Computed values

1. In3AlSbAs3 (Pmm2): HSE12+SOC theoretical E_gap 0.8 eV
2. Br₄I₂InNaSr₂ (No. 1): HSE06 theoretical E_gap 4.1 eV
3. ZrPt (Pmma): HISS theoretical E_gap 0.0 eV; vs observed: ZrPt (A3): band gap = 0 eV (a metal, no gap)
4. Hf₂O₈PbSi (No. 35): HSE06 theoretical E_gap 3.1 eV
5. AgSbSe (Pnma): r²SCAN theoretical E_gap 0.2 eV
6. HfPt₂S₅Se (No. 156): HISS theoretical E_gap 1.3 eV
7. InS (R-3m), +3% shear strain between [11-20] and [0001]: HSE06+D3 theoretical E_gap 1.7 eV; vs observed: unstrained InS (Pnnm): band gap = 1.9 eV (single crystal, 300 K, optical measurements)
8. Ge₄Pb₇Si (No. 156), on the lattice of Sn7Ge4Si: LDA theoretical E_gap 0.0 eV
9. NV (No. 189): HSE06 theoretical E_gap 0.0 eV; vs observed: NV (NaCl type, Fm-3m): band gap = 0 eV (a metal, no gap)
10. AgNi₅ (No. 65): HSE06 (remark: doubtful: the cell isn't fully relaxed) theoretical E_gap 0.0 eV
11. epsilon-Mn₄N, at 6 GPa: HSE03 theoretical E_gap 0.0 eV
12. Sr2PdAl (R3m): HISS+SOC theoretical E_gap 0.0 eV
13. MnPd₅ (No. 189): HISS (remark: not the ground state) theoretical E_gap 0.0 eV
14. AlInTe₂ (No. 23): HSE06 theoretical E_gap 0.2 eV
15. Zn2SnS4 (I-42m): SG4 theoretical E_gap 1.7 eV
16. C₃GeSi₃Sn (No. 38): PBEsol theoretical E_gap 0.0 eV
17. Sc2S3 (C2/m): GAM theoretical E_gap 1.4 eV; vs observed: Sc2S3 (Fddd): band gap = 2.8 eV
18. BiCuSr (No. 194): HSE06 theoretical E_gap 0.2 eV
19. c-N₄Zr₃, +1% biaxial strain in the (110) plane, other dimensions held: DD-RSH-CAM theoretical E_gap 1.5 eV; vs observed: unstrained N4Zr3 (cubic Th3P4 type, I-43d): band gap = 1.6 eV (direct; spectroscopy combined with theory, soft X-ray spectroscopy)
20. AuHRb₂ (No. 166): HSE06 theoretical E_gap 2.9 eV
21. BiOPSr₄ (No. 107): HISS theoretical E_gap 1.9 eV
22. rutile GeO₂ (No. 136), -0.8% uniaxial strain along [001]: evGW@r2SCAN theoretical E_gap 5.0 eV; vs observed: unstrained GeO2 (rutile, P42/mnm): band gap = 4.68 eV (10 K, optical absorption)
23. Al₅Ir₄W (No. 123): HSEsol theoretical E_gap 0.0 eV
24. AuCu₂Zn (No. 119): HSEsol theoretical E_gap 0.0 eV